[DFT (PBEsol)] Li2SrGeS3Se in No. 8, keeping the Li2BaGeS3Se lattice: conduction-band effective mass = 0.44 m0
[DFT (r2SCAN)] ZrMn2 in No. 227: ΔH_f = 0.00 eV per atom [experiment: ZrMn2 (P63/mmc): formation enthalpy = -66.6 kJ/mol (high-temperature drop calorimetry)]